Calculated properties

formula, symmetry, case, measured, theory, remark, result
bixbyite-type Tm2S3, -, -, a = 12.489 Å (diffraction), PBE, -, lattice constant a 12.544 Å
tolbachite (CuCl2), C2/m, -, formation enthalpy -220.1 kJ/mol (298 K), r²SCAN0, -, formation energy -0.92 eV per atom
CuGd2O4, I4/mmm, based on the r²SCAN-rVV10 crystal structure, -, PBEsol+U, "on the structure from r²SCAN+rVV10, of the electrons alone, at long wavelengths", refractive index 2.63; birefringence 0.643
Mn4Be3Si3O12S, P-43n, -, -, r²SCAN0, -, elastic constant C33 182 GPa; elastic constant C44 57.7 GPa; elastic constant C66 57.7 GPa
NiMn, P4/mmm, -, volume 11.89 Å³/atom (diffraction), AM05, -, volume 11.0 Å³ per atom
rock-salt NaF, Fm-3m, -, "longitudinal speed of sound 5.663 km/s (NaCl structure, polycrystal, derived from elastic constants and density, VRH average), transverse speed of sound 3.323 km/s (NaCl structure, polycrystal, derived from elastic constants and density, VRH average), Debye temperature 492 K (cubic, single crystal)", AM05, -, longitudinal speed of sound 5.54 km/s; transverse speed of sound 3.32 km/s; Debye temperature 466 K
hausmannite (Mn3O4), -, -, -, HSE06, -, highest phonon at Γ with LO-TO splitting 724 cm⁻¹
InBa3S4Cl, I4/mcm, based on the r²SCAN-rVV10 crystal structure, -, r²SCANh, -, calculated band gap 3.91 eV
CuBaB2O5, C2, -, -, r2SCAN, -, formation energy -2.41 eV per atom
Fe3P, I-4, -, formation enthalpy -40 kcal/mol (298 K), revTPSS, -, formation energy -0.38 eV per atom
ZnEu2BaO5, Pnma, -, "a = 7.179, b = 12.536, c = 5.791 Å (orthorhombic green phase (BaY2CuO5 type), (Pbnm setting, x-ray powder Rietveld refinement, on the paper's own axes)", r²SCANh, -, lattice constant a 12.496 Å; lattice constant b 5.769 Å; lattice constant c 7.175 Å
stannite Cu2ZnGeSe4, I-42m, -, "a = 5.61, c = 11.047 Å (stannite, 300 K)", RPBE, -, lattice constant a 5.727 Å; lattice constant c 11.453 Å
2H-WSe2, P63/mmc, -, "smallest direct gap 1.62 eV (300 K, piezoreflectance)", HSE06, -, calculated least direct gap 2.06 eV
antifluorite K2Te, -, -, -, vdW-DF3-opt2, -, formation energy -1.04 eV per atom
PtSe2, P-3m1, -, -, RPBE, it relaxed far from the starting structure, formation energy -0.37 eV per atom
FeGdO3, Pnma, -, "saturation moment per atom 0.0098 μB (orthoferrite, in a saturating field, weak ferromagnetic moment of canted antiferromagnet)", BLYP, in its own antiferromagnetic order, magnetic moment 0.00 μB per atom